At the r2SCAN level, MnP-type WP [Pnma] (-1% uniaxial strain along [100]) shows a cell volume per atom of 14.5 Å³ per atom. As measured, unstrained WP (Pnma) has a volume of 14.39 Å³/atom (diffraction).
According to B3PW91, Zn2InAl3O8 [R-3m] has a calculated minimum direct band gap of 5.029 eV.
At the PBEsol level, VW2N3 [Cm, monoclinic] (at the lattice parameters of TaW2N3) shows a calculated energy band gap of 0.00 eV.
At the MS-B86bl level, LiTiRhPb [F-43m, cubic] (uniaxial strain ∥ [001]: +1%) shows a strain-induced change in total energy of 0.437 meV atom⁻¹ and a uniaxial stress (+ tensile, − compressive) of 0.802 GPa.
According to LDA, Pb4SSeTe2 [P3m1, trigonal] has a calculated energy band gap of 0.63 eV.
According to HSE06+D3, TiAs2S6 [R3, rhombohedral] (-0.75% biaxial strain parallel to (0001)) has a calculated minimum direct band gap of 2.290 eV, a strain-induced change in total energy of 1.010 meV atom⁻¹ and a mean in-plane stress (negative in compression) of -0.653 GPa.
At the PBEsol level, InGaAlP3 [Cc] shows a min. optical phonon freq. at Γ (imag. as negative) of 64.60 cm⁻¹, a mean high-frequency relative permittivity of 9.963 and a static refractive index n(0) averaged over directions of 3.156.
According to r2SCAN, In4P2AsSb [R3m, rhombohedral] (remark: without LO-TO splitting) has a highest optical phonon frequency at Γ of 319 cm⁻¹.